r2SCAN meta-GGA predicts that perovskite LuLaO₃ has a formation energy of -3.78 eV/atom.

In the lab, As2O5 (P212121) shows a formation enthalpy of -221.1 kcal/mol, or -1.37 eV/atom (298 K). r2SCAN meta-GGA gives monoclinic As₂O₅ (space group C2/c, #15) a formation energy of -1.13 eV/atom.

r²SCAN+rVV10 predicts that trigonal calcium magnesium copper phosphide CaMgCu₂P₂ (space group P3̄m1, #164) has a formation energy of -0.75 eV/atom.

r2SCAN meta-GGA gives orthorhombic ordered GeSe₀.₅S₀.₅ (space group Pmc2₁, #26) a formation energy of -0.22 eV/atom.

r2SCAN meta-GGA gives monoclinic ordered Ga₀.₅Al₁.₅O₃ (space group Cm, #8) a formation energy of -2.99 eV/atom.

r²SCAN+rVV10 predicts that BaGa2Te4 (space group Cccm) has a formation energy of -0.93 eV/atom.

HSE06 hybrid DFT predicts that tetragonal Hf₂Al₂Ca₃SiO₁₂ (space group I4₁/acd, #142) has a formation energy of -3.33 eV/atom.

In the lab, CuTe (Pmmn) shows a formation enthalpy of -23.19 kJ/mol (powder, 298 K, high-speed emf). r2SCAN meta-GGA gives CuTe (space group Cm) (no spin) a formation energy of -0.09 eV/atom.

r²SCAN+U gives Li4Bi2WO10 (space group Pc) a formation energy of -1.76 eV/atom.

r2SCAN meta-GGA predicts that orthorhombic intermetallic W₈CoAl (space group Cmmm, #65) has a formation energy of 0.01 eV/atom.

r2SCAN meta-GGA gives monoclinic BeGe₂₀Si₁₀N₄₀ (space group Pm, #6) a formation energy of -0.53 eV/atom.

r2SCAN meta-GGA gives triclinic Na₆Ca₄O₂₆S₆ (space group P1, #1) a formation energy of -2.15 eV/atom.

r2SCAN meta-GGA gives hexagonal Zr₂Sc₄YCsN₈ (space group P6₃/mmc, #194) a formation energy of -1.84 eV/atom.

r²SCAN+rVV10 predicts that matlockite-type PbBrF has a formation energy of -1.88 eV/atom.

DFT (PBEsol) predicts that cubic strontium niobium oxide Sr₂Nb₂O₇ (space group Fd3̄m, #227) has a formation energy of -2.94 eV/atom.

r2SCAN meta-GGA gives monoclinic Ca₃Sr₂Si₂N₆ (space group C2/m, #12) a formation energy of -1.28 eV/atom.

r2SCAN meta-GGA gives trigonal Ti₂C (space group R3̄m, #166) a formation energy of -0.73 eV/atom.

r2SCAN meta-GGA gives triclinic lanthanum bismuth gallium oxide La₃Bi₂Ga₃O₁₂ (space group P1, #1) a formation energy of -2.44 eV/atom.

rev-vdW-DF2 predicts that monoclinic GaBrCl (space group C2/m, #12) has a formation energy of -0.93 eV/atom.

DFT (PBEsol) predicts that monoclinic manganese gold oxide MnAuO₂ (space group C2/m, #12) has a formation energy of -1.04 eV/atom.

r2SCAN meta-GGA gives cubic cobalt niobium germanide Co₂NbGe (space group Fm3̄m, #225) a formation energy of -0.20 eV/atom.

r²SCAN+rVV10 predicts that hexagonal Y2O2S (space group P-3m1) has a formation energy of -3.57 eV/atom.

r2SCAN meta-GGA predicts that Ga2Mo3O12 (space group R-3) has a formation energy of -2.08 eV/atom.

r2SCAN meta-GGA gives LiTa3C2S2 (space group R-3m) a formation energy of -1.04 eV/atom.

r2SCAN meta-GGA predicts that orthorhombic thulium titanium oxide Tm₂TiO₅ (space group Pnma, #62) has a formation energy of -3.81 eV/atom.

r²SCANh predicts that monoclinic PtGe₁₁O₂₄ (space group C2, #5) has a formation energy of -1.69 eV/atom.

r2SCAN meta-GGA predicts that tetragonal KMoO₄H (space group P4₃, #78) has a formation energy of -1.94 eV/atom.

r²SCAN+rVV10 predicts that hexagonal intermetallic Hg₂Cd (space group P6₃/mmc, #194) has a formation energy of 0.03 eV/atom.

HSE06 hybrid DFT predicts that orthorhombic bismuth gold oxide BiAuO₃ (space group Pbcm, #57) has a formation energy of -0.56 eV/atom.

HSE06 hybrid DFT gives triclinic lanthanum bismuth niobium oxide La₁₂BiNb₃O₂₈ (space group P1, #1) a formation energy of -3.22 eV/atom.

r2SCAN meta-GGA predicts that tetragonal intermetallic LaPd₅Hg₂ (space group I4/mmm, #139) has a formation energy of -0.49 eV/atom.

When FeAsO4 (P21/c) is measured, the formation enthalpy is -899 kJ/mol (298.15 K, calorimetry). r²SCAN+U predicts that orthorhombic FeAsO₄ (space group Cmcm, #63) has a formation energy of -1.54 eV/atom.